Sr2HfSnO6 (space group P4/m) by MACE-MPA-0+D3(BJ) (machine-learned potential) → lowest optical phonon at the zone centre (negative if imaginary) 59.87 cm⁻¹
ZnIn$_{2}$HfO$_{6}$ (space group #187) by SevenNet-l3i5 (machine-learned potential) → elastic constant C44 54.42 GPa
Mg$_{2}$TiSiO$_{6}$ (space group #146), biaxially strained by +1.6% in the (10-10) plane by GGA-PBE → hole mass (harmonic mean over directions) 1.714 m_e, energy relative to the unstrained cell 4.588 meV/atom, mean in-plane stress, positive in tension 4.930 GPa
Hf$_{2}$MoN$_{3}$ (space group #164), under biaxial strain of +2.4% in the (0001) plane, other dimensions fixed by GGA-PBE → density of states within about 0.2 eV of the Fermi level 0.508 states/eV per atom, mean in-plane stress, positive in tension 12.24 GPa
ordered W$_{0.25}$Mo$_{0.75}$O$_{3}$ (space group #6), under uniaxial strain of +2.4% in the [100] direction, other dimensions fixed by GGA-PBEsol → hole mass (harmonic mean over directions) 1.817 m_e
ordered Zn$_{0.5}$Cd$_{0.5}$SnO$_{3}$ (space group #146), [0001] axis strained uniaxially by +3.6% by GGA-PBE → lattice constant a 5.439 Å, lattice constant c 15.21 Å, density 6.535 g/cm³, mean distance to the nearest neighbour 2.080 Å, shortest distance from Zn to its first shell of neighbours 2.056 Å, longest distance from Zn to its first shell of neighbours 2.056 Å
Be$_{2}$NiCdAl$_{2}$ (space group #6), 12 GPa by PET-OMAD-S (machine-learned potential) → volume 12.5 Å³/atom
HfWCSi (space group #160), biaxially strained by +1.6% in the (0001) plane by GGA-PBEsol → density of states within about 0.2 eV of the Fermi level 0.300 states/eV per atom, mean Fermi velocity 3.736 10⁵ m/s, energy relative to the unstrained cell 4.878 meV/atom, mean in-plane stress, positive in tension 3.644 GPa
NbReS$_{2}$Se$_{2}$ (space group #187) by revTPSS → magnetic moment 0.07 μB/atom
CsCl-type HgMn by LDA (VWN) → magnetic moment 0.00 μB/atom
Janus SnSSe (space group P3m1), -0.5% biaxial strain in the (0001) plane by PBE+D3(BJ) → lattice constant a 3.735 Å, lattice constant c 5.938 Å, density 5.318 g/cm³, mean distance to the nearest neighbour 2.638 Å, shortest distance from Sn to its first shell of neighbours 2.609 Å, longest distance from Sn to its first shell of neighbours 2.695 Å
In$_{4}$C$_{2}$Ge (space group #160) by r²SCAN+rVV10 → volume 20.5 Å³/atom
NbCrN$_{2}$ (space group #187), lattice fixed to that of NbVN$_{2}$ by GGA-PBE → density of states within about 0.2 eV of the Fermi level 0.601 states/eV per atom, mean Fermi velocity 2.121 10⁵ m/s, largest spin moment on one atom 0.744 μB
SnSi5Ge6 (space group C2), +2% biaxial strain in the (010) plane, other dimensions held by GGA-PBE (remark: doubtful: the gap is so narrow that the bands may be inverted) → hole mass (harmonic mean over directions) 0.052 m_e
Si$_{2}$CGe (space group #156) by r²SCAN → lowest optical phonon at the zone centre (negative if imaginary) 117.1 cm⁻¹
SiRu (space group #166) by GGA-PBEsol → formation energy -0.46 eV/atom [measured: SiRu (phase not stated): formation enthalpy = -67 kJ/mol (298 K)]
ScCu$_{2}$AlO$_{4}$ (space group #164) by SevenNet-l3i5+D3(BJ) (machine-learned potential) → shear modulus (Hill average) 50.46 GPa, Young's modulus (Hill average) 136.7 GPa, elastic constant C11 210.8 GPa, elastic constant C12 85.93 GPa, elastic constant C13 104.3 GPa, elastic constant C33 500.4 GPa
Pt$_{3}$CoSi$_{4}$ (space group #11), under biaxial strain of +3% in the (010) plane, other dimensions fixed by GGA-PBEsol → density of states within about 0.4 eV of the Fermi level 0.285 states/eV per atom, energy relative to the unstrained cell 32.75 meV/atom, mean in-plane stress, positive in tension 11.61 GPa
BaZnF$_{2}$Cl$_{2}$ (space group #166) by PET-MAD-S 1.6+D3(BJ) (machine-learned potential) → volume 23.2 Å³/atom
LiBeAs (space group P4/nmm), +2% uniaxial strain along [100], other dimensions held by DFT-LDA → lowest optical phonon at the zone centre (negative if imaginary) 113.6 cm⁻¹
ordered Sn$_{0.5}$Si$_{0.5}$O$_{2}$ (space group #65) by r²SCAN+rVV10 → theoretical band gap 3.03 eV
CsRbPdHgI$_{6}$ (space group #131) by GGA-PBE → electron effective mass 0.50 m_e
CdI2-type SnSe$_{2}$, under biaxial strain of +2% in the (0001) plane, other dimensions fixed by HSE06@PBE → theoretical band gap 0.90 eV [measured: unstrained SnSe2 (1T layered hexagonal (trigonal), P-3m1): band gap = 1.21 eV (77.6 K, scanning tunneling spectroscopy)]
Sb$_{2}$SeTe$_{2}$ (space group #160) by PBE+D4 → volume 30.0 Å³/atom [measured: Sb2SeTe2 (R-3m): volume = 30.32 Å³/atom (302 K, diffraction)]